Computed values

Calculations on the (110) facet of Co$_{2}$AlSi (space group Fm-3m, cubic) (5.9 Å film) with BEEF-vdW yield a calculated band gap of 0.00 eV. Calculations on YURh$_{4}$B$_{4}$C$_{2}$ (space group Cmmm, orthorhombic) with HSE12 yield a calculated band gap of 0.00 eV. With HSE12s, we obtain for the (110) facet of Po (space group Pm-3m, cubic) (11.7 Å film) a calculated band gap of 0.00 eV. Measurements on bulk Po (Pm-3m) find a band gap of 0 eV (metallic, no gap). Calculations on a slab model of the (001) surface of Hf$_{2}$Zn$_{3}$ (about 8 Å thick, with In for the outermost Zn) with DFT-HSE06 yield a calculated band gap of 0.00 eV. Calculations on the (11-20) facet of Co$_{2}$Pd$_{2}$Ni$_{3}$ (space group R3m, rhombohedral) (3.9 Å film) with DFT-PBEsol yield a calculated band gap of 0.00 eV. Calculations on the (11-20) surface of wurtsalt ZnZrN2 (space group P3m1) (6.5 Å film) with HISS yield a calculated band gap of 3.71 eV. Calculations on La$_{2}$AgSn$_{2}$ (space group P4/mbm, tetragonal) with DFT-HSE06 yield a calculated band gap of 0.00 eV. With DFT (LDA), we obtain for the (110) surface of TlPbBr3 (space group Cmcm) (12.4 Å film) a calculated band gap of 2.62 eV. With DFT-r2SCAN, we obtain for the (100) facet of Ca$_{2}$ZnO$_{3}$ (space group Immm, orthorhombic) (9.7 Å film) a calculated band gap of 2.04 eV. Calculations on TiPtCu2 (space group P21/m) with DFT-HSE06 yield a calculated band gap of 0.00 eV. With SCAN+rVV10, we obtain for In$_{3}$GaAl$_{2}$As$_{5}$P (space group Cm, monoclinic) a calculated band gap of 0.87 eV. Calculations on the (100) surface of Ca3Y (space group P4/nmm) (9.4 Å film) with DFT-r2SCAN yield a calculated band gap of 0.00 eV. With WC, we obtain for the (110) facet of MgTi$_{2}$Mo (space group P4/mmm, tetragonal) (4.5 Å film) a calculated band gap of 0.00 eV. With TASK, we obtain for ilmenite-type MgGeO$_{3}$ a calculated band gap of 6.16 eV. In experiments on MgGeO3 (Pbca), the optical gap is 5.68 eV (polycrystal, 295 K, diffuse reflectance). With DFT-HSE06, we obtain for the (0001) facet of Sc$_{4}$Co$_{2}$Cu (space group R-3m, rhombohedral) (21.1 Å film) a calculated band gap of 0.00 eV. With optB86b-vdW, we obtain for the (010) facet of YNiGa (space group Pnma, orthorhombic) (8.5 Å film) a calculated band gap of 0.00 eV. Calculations on Mg4ZnSTe3Se (space group P1) with DFT-HSE06 yield a calculated band gap of 2.99 eV. With DFT-HSE06, we obtain for the (11-20) surface of Rb2K2CdP2 (space group R-3m) (11.6 Å film) a calculated band gap of 1.00 eV. Calculations on KAg$_{3}$Cl$_{6}$ (space group Cmmm, orthorhombic) with DFT-PBEsol yield a calculated band gap of 0.00 eV. Calculations on Ga5Al7 (space group C2/m) with DFT-HSE06 yield a calculated band gap of 0.00 eV. With DFT-HSE06, we obtain for Ni$_{3}$Pt$_{5}$Pd$_{6}$Al$_{2}$ (space group C2, monoclinic) a calculated band gap of 0.00 eV. With rVV10, we obtain for a (0001) film of RhPd (about 9 Å thick ({0001} on the underlying hexagonal axes), with Li for the outermost Pd) a calculated band gap of 0.00 eV. With DFT-HSE06, we obtain for a slab model of the (0001) surface of CaY$_{3}$ (about 11 Å thick ({0001} on the underlying hexagonal axes), with Sr for the outermost Ca) a calculated band gap of 0.00 eV. With DFT-HSE06, we obtain for the (110) facet of TaPtAl (space group F-43m, cubic) (6.4 Å film) a calculated band gap of 0.00 eV.